cuprite Cu2O, at 2 GPa
functional: DFT-PBEsol
lowest zone-center optical phonon frequency (negative if imaginary): 66.24 cm^-1

Mg2Sb2O7 [C2/m]
functional: MACE-MPA-0 (machine-learned potential)
remark: without LO-TO splitting
ω_max(Γ): 884 cm^-1

HfGa2 [Cmcm]
functional: DFT-PBEsol
mass density: 10.11 g/cc
average nearest-neighbor distance: 2.715 Å
cell parameter a: 3.986 Å
unit-cell edge length b: 13.95 Å
unit-cell parameter c: 3.756 Å
mean distance d_avg of the 12 nearest atoms from the Hf site: 2.921 Å

ordered Cd0.75Zn0.25S0.75Se0.25 [Pm]
functional: DFT (LDA)
average electron effective mass: 0.11 m₀

Ruddlesden-Popper Ba2ZrO4 [I4/mmm], -1.5% biaxial strain in the (001) plane
functional: DFT-r2SCAN
cell parameter a: 4.133 Å
unit-cell parameter c: 13.62 Å
mass density: 6.136 g/cc
average nearest-neighbor distance: 2.255 Å
min. Zr–1NN distance: 2.066 Å
largest Zr–ligand distance in the first coordination shell: 2.135 Å
experiment: unstrained Ba2ZrO4 (I4/mmm): a = 4.205, c = 13.587 Å (diffraction)

kesterite-type Cu2ZnSnS4, -1.2% biaxial strain in the (001) plane
functional: PBEsol+D3(BJ)
atomic volume: 19 Å³/atom
experiment: unstrained Cu2ZnSnS4 (I-4): volume 20.02 Å³/atom (293 K, diffraction)

ScBiS3 [P2_1/m]
functional: DFT-PBEsol
harmonic mean of the directional hole effective masses: 0.613 m₀
G_VRH: 17.46 GPa
VRH-averaged elastic modulus E: 44.96 GPa
VRH Poisson's ratio: 0.288
polycrystalline P-wave velocity: 3.539 km/s
polycrystalline transverse sound velocity: 1.932 km/s

VF5 [P4/n], at 6 GPa
functional: r²SCAN+D3(BJ)
atomic volume: 11 Å³/atom
experiment: VF5 (Pnma) at ambient pressure: volume 14.16 Å³/atom (diffraction)

Cu8Co [I4/mmm], on the lattice of Cu8Al
functional: PBEsol+DMFT
largest screened d-shell local moment in the paramagnetic phase: 1.328 Bohr magnetons
largest instantaneous d-electron local moment: 1.711 Bohr magnetons
quasiparticle mass enhancement: 3.510

CsBi2F7 [Cmmm]
functional: optB88-vdW
remark: without LO-TO splitting
ω_max(Γ): 449 cm^-1

ZrGe [Cmcm]
functional: HISS+SOC
density of states N(E) averaged over approximately E_F ± 0.2 eV: 0.283 states/eV per atom
Fermi velocity averaged over the Fermi surface: 4.379 10⁵ m/s

hexagonal CdSe
functional: DFT-r2SCAN
calculated energy band gap: 1.1 eV
experiment: band gap 1.7 eV (hexagonal)

NaLaSe2 [P-3m1]
functional: mBJ
calculated energy band gap: 2.9 eV

CdPtIn [F-43m]
functional: HISS
density of states N(E) averaged over approximately E_F ± 0.4 eV: 0.353 states/eV per atom

stannite Cu2CdGeSe4 [I-42m], +1.6% uniaxial strain along [100]
functional: PET-OMat-S+D3(BJ) (machine-learned potential)
lowest zone-center optical phonon frequency (negative if imaginary): 33.44 cm^-1

ScAu5Si [P4/mmm]
functional: DFT (LDA)
formation energy per atom: -0.4 eV/atom